When ordered In<sub>0.5</sub>Ga<sub>0.5</sub>P (Cm) (uniaxial strain ∥ [100]: +0.75%) is calculated with PBE, the CBM effective mass is 0.07 m0. As measured, In0.5Ga0.5P (alloy, F-43m) has an electron mass of 0.092 m_e (film, optically detected cyclotron resonance).